Calculated properties

Task: estimate the HSE06 result for In3Ga3WO12 (R3).
Answer: theoretical min. direct gap 3.688 eV

Q: What does GW (G₀W₀@PBE) give for In2GaN3 (I4/mmm, No. 139)?
A: The theoretical min. direct gap is 1.487 eV.

Task: estimate the HSE06@PBE result for NaLi7O4 (Cm).
Answer: theoretical min. direct gap 6.039 eV

Task: estimate the HSE06@PBE result for Sn2OH2 (C2/m) (-0.75% biaxial strain in the (010) plane) (remark: doubtful: the step to a band edge, which was taken from another method's bands, may not hold here).
Answer: theoretical min. direct gap 0.789 eV

Task: estimate the GW (G₀W₀@PBE) result for Cs2IBr (R-3m, No. 166).
Answer: theoretical min. direct gap 6.145 eV

Task: estimate the HSE06@PBE result for Na3LiI4 (P-43m, No. 215).
Answer: theoretical min. direct gap 4.802 eV

Q: What does LDA give for a nanosheet of Bi3Sb3SeS2Te6 (+0.8% equibiaxial in-plane strain)?
A: The theoretical min. direct gap is 0.875 eV.

Task: estimate the PBEsol0 result for Sc3Y2N5 (I4/mmm, No. 139) (remark: doubtful: the step to a band edge, which was taken from another method's bands, may not hold here).
Answer: theoretical min. direct gap 1.692 eV

Task: estimate the HSE06@PBE result for CdZn2SSe2 (Cm, No. 8) (-0.5% axial strain in the [100] direction).
Answer: theoretical min. direct gap 1.889 eV

Task: estimate the BLYP result for a nanosheet of SnScSbTe4.
Answer: theoretical min. direct gap 0.636 eV

Q: What does GFN1-xTB (tight binding) give for SnSi11 (Cm, No. 8)?
A: The theoretical min. direct gap is 0.392 eV.

Task: estimate the PBEsol result for LaNbO4 (I4_1/a, No. 88) ((001) plane strained biaxially by +2%).
Answer: theoretical min. direct gap 4.021 eV
Experiment gives unstrained LaNbO4 (monoclinic fergusonite, C2/c) a band gap of 4.35 eV (powder, UV-vis diffuse reflectance).

Q: What does GW (G₀W₀@PBE) give for In2GaP3 (P3m1) (+2% biaxial strain in the (0001) plane) (remark: doubtful: a single step from semilocal orbitals may not be sound here)?
A: The theoretical min. direct gap is 0.697 eV.

Q: What does PBEsol give for LaZrNO2 (I212121)?
A: The theoretical min. direct gap is 2.427 eV.
When LaZrNO2 (Pnma) is measured, the band gap is 2.8 eV.

Task: estimate the HSE06 result for CsAu (Pm-3m).
Answer: theoretical min. direct gap 1.268 eV

Task: estimate the r²SCAN result for Ba2SrTi3O9 (Cmmm, No. 65).
Answer: theoretical min. direct gap 2.333 eV